Simulation summary

According to PBE0, KSbSe2 (space group P-1, no. 2) has a calculated lowest direct bandgap of 2.65 eV.

At the r2SCAN+D3 level, monoclinic CrS (remark: D3 may have made this false) shows a V/N of 16.2 Å³/atom. In the lab, CrS (P63/mmc) shows a volume of 14.81 Å³/atom (diffraction).

At the B3LYP level, stibnite-type Bi2S3 (remark: without LO-TO splitting) shows a highest phonon wavenumber at q = 0 (without LO–TO splitting) of 307 cm^-1.

According to BLYP, orthorhombic Ni2Si (remark: it relaxed far from the starting structure) has an incompressibility of 156 GPa. In the lab, Ni2Si (Pnma) shows a bulk modulus of 147 GPa (orthorhombic Pbnm, x-ray diffraction).

At the G0W0 from HSE06 level, half-Heusler LiCdP (space group F-43m, no. 216) (structure relaxed at the r²SCAN level) shows a calculated bandgap of 1.58 eV. In experiments on it, the band gap is 1.3 eV (half-Heusler).

At the PBE+D3 level, monoclinic CuO (remark: the same as without the splitting, since it is a metal in PBE+D3) shows a highest zone-center phonon frequency with LO-TO splitting of 530 cm^-1.

At the HSE06+D3 level, akimotoite (MgSiO3) (space group R-3, no. 148) shows a calculated lowest direct bandgap of 8.61 eV. Measurements on MgSiO3 (enstatite, Pbca) find a band gap of 8.8 eV (300 K, normal-incidence specular reflectance).

According to r2SCAN+D4, UO2 (space group Fm-3m, no. 225) has an a of 5.457 Å. As measured, it has a = 5.468 Å.

According to RPBE, hauerite (MnS2) (space group Pa-3, no. 205) has a calculated bandgap of 0.62 eV. In the lab, it shows a band gap of 2.0 eV (approximate value quoted from Zhou et al.).

According to HSE06+D3, 3R-CuCrO2 has a single-crystal elastic constant C33 of 516 GPa, a single-crystal elastic constant C44 of 25.5 GPa and a single-crystal elastic constant C66 of 87.2 GPa. Measurements on CuCrO2 (R-3m) find a C33 of 470 GPa (experimental value quoted from Aktas et al.).

At the r2SCAN0 level, K3CdB5O10 (space group P21/c, no. 14) shows a V/N of 13.3 Å³/atom. When it is measured, the volume is 13.75 Å³/atom (296 K, diffraction).

According to r2SCAN0, CrB-type ZrPd has an a of 3.317 Å, a b lattice parameter of 10.451 Å and a c-axis lattice parameter of 4.337 Å.

At the revPBE+D3 level, ZnSe shows a polycrystalline shear modulus G of 26.7 GPa, an effective isotropic Young modulus Y of 70.4 GPa, a ν_iso of 0.320, a single-crystal elastic constant C11 of 86.1 GPa, a single-crystal elastic constant C12 of 54.6 GPa and a single-crystal elastic constant C13 of 54.6 GPa. Experiment gives ZnSe (F-43m) a shear modulus of 29.1 GPa, a Young's modulus of 70 GPa, a Poisson's ratio of 0.28 (sphalerite, CVD material), a C11 of 90 GPa (cubic) and a C12 of 48.81 GPa (cubic, single crystal, 298 K, constant E).

According to PBE+D3, LiCaAlF6 (space group P-31c) has an incompressibility of 70 GPa.

At the vdW-DF-cx level, InNbO4 (space group P2/c) shows a calculated bandgap of 3.24 eV.

At the PBE0 level, Cu2MnIn (space group Fm-3m, no. 225) shows a magnetic moment per atom of 1.05 μB/atom. When it is measured, the saturation moment per atom is 0.988 μB (L2_1).

At the DFT (PBE) level, NiSO4·H2O (space group C2/c) shows an incompressibility of 61 GPa. Experiment gives it a bulk modulus of 60 GPa (monoclinic kieserite type (alpha), high-pressure crystallography).

According to r2SCAN with independent particles and r2SCAN's gap, GaP (structure relaxed at the r²SCAN level) has a high-frequency dielectric constant of 9.54. When it is measured, the electronic permittivity is 9.075 (single crystal).

At the vdW-DF2 level, scheelite-type PbWO4 (space group I41/a, no. 88) shows a single-crystal elastic constant C33 of 86.9 GPa, a single-crystal elastic constant C44 of 24.7 GPa and a single-crystal elastic constant C66 of 35.2 GPa.

At the AM05 level, zhangpeishanite (BaClF) shows a single-crystal elastic constant C33 of 60.1 GPa, a single-crystal elastic constant C44 of 19.3 GPa and a single-crystal elastic constant C66 of 21.3 GPa. In the lab, BaClF (P4/nmm) shows a C33 of 65.6 GPa (sound velocities), a C44 of 20.4 GPa (sound velocities) and a C66 of 23.8 GPa (sound velocities).

At the vdW-DF3-opt2 level, AgIO3 (space group Pca21, no. 29) shows a calculated lowest direct bandgap of 2.20 eV. Experiment gives it a band gap of 3.4 eV (approximate value).

At the r2SCAN+rVV10 level, beta-SiC shows a νTO(Γ) of 801 cm^-1. In experiments on it, the zone-centre TO phonon is 796 cm⁻¹ (3C, bulk value).

At the BLYP level, rock-salt TaC (space group Fm-3m) shows a single-crystal elastic constant C33 of 641 GPa, a single-crystal elastic constant C44 of 169 GPa and a single-crystal elastic constant C66 of 169 GPa. In experiments on it, the C44 is 153 GPa (B1, single crystal, ultrasonics).

At the optB88-vdW level, Tb4GaSbS9 (space group Aea2, no. 41) shows a formation enthalpy of -1.70 eV per atom.